Formula	Symmetry	System	measured	Method	Remark	Result
CdPt<sub>5</sub>Si	P4/mmm	-	-	r2SCAN meta-GGA	-	incompressibility 213 GPa
A15 W	-	(100)-oriented surface	-	BEEF-vdW, on RPBE's structures	-	E<sub>ads</sub> of CO (BEEF-vdW) -2.01 eV
Tl2(SeO3)3	P21/c	-	-	r2SCAN meta-GGA	-	net magnetization 0.00 Bohr magnetons per atom
Na<sub>2</sub>GeTeO<sub>6</sub>	P-31c	neutral O-site vacancy (V<sub>O</sub>)	-	r2SCAN meta-GGA	-	net magnetic moment of the vacancy supercell relative to the pristine supercell 0.00 μB
ZnSr<sub>2</sub>Si<sub>2</sub>O<sub>7</sub>	P-42<sub>1</sub>m	-	-	r2SCAN+rVV10	-	E<sub>f</sub> -3.06 eV/atom
vacancy-ordered double perovskite ZrCs<sub>2</sub>Cl<sub>6</sub>	-	-	volume 31.31 Å³/atom (diffraction)	r2SCAN+rVV10	-	average volume per atom 30.5 Å³/atom
CoLaB<sub>5</sub>O<sub>10</sub>	P2<sub>1</sub>/c	-	-	r2SCAN+U	the magnetic order is undecided	net magnetization 0.18 Bohr magnetons per atom
Ni<sub>2</sub>Sc<sub>3</sub>	R-3	(3-1-24)-oriented surface, spin-unpolarized	-	r2SCAN meta-GGA	-	WF 3.39 eV
MgAg<sub>2</sub>GeS<sub>4</sub>	Pc	(010)-oriented surface	-	RPBE	-	adsorption energy of atomic hydrogen at the GGA-RPBE level 0.88 eV
CdPd	P4/mmm	-	-	r2SCAN meta-GGA	-	E<sub>f</sub> -0.46 eV/atom
YKSiS<sub>4</sub>	P2<sub>1</sub>	-	-	r2SCAN, averaged at 300 K, over all directions	-	direction-averaged hole mass 2.03 mₑ
AgNa<sub>2</sub>P	P6<sub>3</sub>/mmc	-	-	r2SCAN meta-GGA	-	incompressibility 42 GPa
InMn<sub>3</sub>N	Pm-3m	(310)-oriented surface	-	DFT (PBEsol)	-	WF 4.25 eV
Hg<sub>5</sub>Se<sub>4</sub>S	R3m	-	-	r2SCAN meta-GGA	-	incompressibility 51 GPa
RuSc<sub>16</sub>Bi<sub>15</sub>O<sub>48</sub>	R3	-	-	HSE06 hybrid DFT	-	computed VBM–CBM gap 2.49 eV
Ca3(TeO3)2Br2	C2/m	-	-	r2SCAN+rVV10	-	computed VBM–CBM gap 3.81 eV
SnAc<sub>2</sub>Te	I4<sub>1</sub>/amd	(105)-oriented surface	-	r2SCAN+rVV10	-	WF 3.26 eV
Zn7Pd(O2)8	R-3	-	-	r2SCAN meta-GGA	-	net magnetization 0.00 Bohr magnetons per atom
PdPt<sub>2</sub>Si	Pnma	(011)-oriented surface	-	r2SCAN meta-GGA	-	adsorption energy of intact H<sub>2</sub>O (r²SCAN) -0.45 eV
MoSn<sub>11</sub>Pb<sub>4</sub>Te<sub>16</sub>	I4/mmm	-	-	r2SCAN+rVV10	-	average volume per atom 31.9 Å³/atom
AlZn<sub>2</sub>CuSe<sub>4</sub>	I-42m	interstitial F (F<sub>i</sub>)	-	the study of a defect (r2SCAN, against HSE06's band edges, with one trapped carrier's self-interaction removed)	-	defect formation enthalpy at mid-gap E<sub>F</sub> under the growth conditions most favourable to the defect 1.42 eV; midgap interstitial formation energy E<sub>form</sub> relative to the elemental phase -2.90 eV
Ca4Ni3(CN)2C	C2/m	interstitial S	-	r2SCAN meta-GGA	for that concentration alone	interstitial sulfur binding energy 2.02 eV
Lu12Y11MoO26(O2)11	Cm	(110) surface	-	r2SCAN meta-GGA	may be polar	surface energy γ 1.01 J m-2
half-Heusler BiPtCe	-	-	-	r2SCAN meta-GGA	-	ρ<sub>calc</sub> 11.16 g/cc; energy relative to the most stable decomposition products -85 meV atom⁻¹; atomization energy per atom 5.10 eV/atom
VF<sub>4</sub>	P2<sub>1</sub>/c	-	formation enthalpy -1412 kJ/mol (298 K, tabulated standard value)	r2SCAN meta-GGA	-	E<sub>f</sub> -3.11 eV/atom
Pd<sub>4</sub>Te	Fdd2	(010)-oriented surface	-	r2SCAN meta-GGA	-	surface energy γ 0.88 J m-2
HgAg<sub>2</sub>GeTe<sub>2</sub>S<sub>2</sub>	Fmm2	(101)-oriented surface	-	r2SCAN+rVV10	-	surface energy γ 0.40 J m-2
alpha-GeTe	R3m	neutral Te vacancy	-	r2SCAN+rVV10	-	net magnetic moment of the vacancy supercell relative to the pristine supercell 0.00 μB
YNi2Ge2	I4/mmm	-	-	r2SCAN meta-GGA	-	incompressibility 129 GPa
PtNiGd<sub>2</sub>O<sub>6</sub>	P2<sub>1</sub>/c	-	-	r2SCAN meta-GGA	-	computed direct gap E<sub>g</sub>^dir 1.95 eV
Ba<sub>2</sub>SbH	P4/nmm	-	-	r2SCAN+rVV10	-	CBM effective mass 0.36 mₑ
HfGeSe<sub>3</sub>	Pnma	-	-	r2SCAN+rVV10	-	ρ<sub>calc</sub> 6.24 g/cc; energy relative to the most stable decomposition products 14 meV atom⁻¹; atomization energy per atom 4.78 eV/atom